Compound, Symmetry, Case, Method, Remark, Result, experimental value
zinc-blende aluminum nitride, -, at 6 GPa, r2SCAN, doubtful, hole mass (harmonic mean over directions) 0.700 m_e, -
4H-germanium carbide, -, -4.5% [0001] uniaxial strain, r2SCAN+D3(BJ)-ATM, -, electron effective mass 0.33 electron masses, -
C10H24P2O4, C2/m, -, LDA, -, calculated band gap 3.2 eV, -
C14H16Cl2N2O6, P-1, -, rVV10, doubtful, hole mass (harmonic mean over directions) 4.354 m_e, -
Ta6AgAu, Pm-3, -, EAM (force field), -, shear modulus (Hill average) 51.11 GPa; Young's modulus (Hill average) 139.8 GPa; elastic constant C11 293.6 GPa; elastic constant C12 116.2 GPa; elastic constant C44 34.73 GPa; Poisson's ratio (Hill average) 0.367, -
CaCuSbTe3, P21/m, -, HSE06, -, calculated band gap 1.1 eV, -
C12H6Se6, C2/c, at 4 GPa, rVV10, -, volume 13 Å³ per atom, "C12H6Se6 (C2/c) at ambient pressure: volume = 16.01 Å³/atom (295 K, diffraction)"
ZrTaCSn, P3m1, -, PBEsol, -, formation energy -0.7 eV per atom, -
Ag7Ge, Fm-3m, on the lattice of Pd7Ge, r2SCAN, -, density of states within about 0.2 eV of the Fermi level 0.225 states/eV per atom, -
AgLa5S8, I-4, +1.6% equibiaxial strain in (100), HSE06, -, volume 24 Å³ per atom, -
InAuPd2, P42/mmc, -, LDA, -, calculated band gap 0.0 eV, -
alpha-lithium oxide, -, -, PBEsol, -, lattice constant a 4.577 Å; density 2.070 g/cm³; mean distance to the nearest neighbour 1.982 Å, "a = 4.61 Å (fluorite), density = 2010 kg/m³ (298 K, theoretical density)"
C6H2F4O2, P21/c, at 1.5 GPa, HSE06+D3, -, lattice constant a 6.417 Å; lattice constant b 4.558 Å; lattice constant c 9.900 Å; density 2.196 g/cm³; mean distance to the nearest neighbour 1.239 Å; shortest distance from H to its first shell of neighbours 0.986 Å, -
C3H12GaN, R3m, -, vdW-DF3-opt1, without LO-TO splitting, highest zone-center phonon 3030 cm⁻¹, -
LiTaO3, R-3c, -, PBEsol, -, hole mass (harmonic mean over directions) 1.699 m_e, -
CH4 (methane), I-43m, at 1.5 GPa, TASK, -, electron effective mass 0.63 electron masses, -
In9Ir2Ca, P6/mmm, lattice parameters set to BaIr2In9 values, r2SCAN, -, mean distance to the nearest neighbour 2.861 Å; mean distance from the Ca site to its 20 nearest neighbours 4.075 Å, -
AuInAs2, C2/m, -1.6% equibiaxial strain in (001), vdW-DF2, -, density of states within about 0.2 eV of the Fermi level 0.246 states/eV per atom; mean Fermi velocity 8.422 10⁵ m/s, -
HgZn7Se7Te, P3m1, -, PET-OMat-S (machine-learned potential), -, bulk modulus 51 GPa, -
C6H12N2O8, P-1, at 2 GPa, HSE06+D3, -, calculated band gap 5.7 eV, -
Nb2Na2Se3Te, P3m1, -, HSE06, -, calculated band gap 0.9 eV, -
RhNi3Ag2, Amm2, -, PET-OMat-S (machine-learned potential), -, lowest optical phonon at the zone centre (negative if imaginary) 91.08 cm⁻¹, -
Zr3CdO, Cmcm, lattice parameters set to MgZr3O values, r2SCAN, -, bulk modulus 120 GPa, -
T′-lanthanum cuprate, I4/mmm, -0.8% equibiaxial strain in (100), PBEsol, -, volume 14 Å³ per atom, unstrained La2CuO4 (Cmce): volume = 13.63 Å³/atom (diffraction)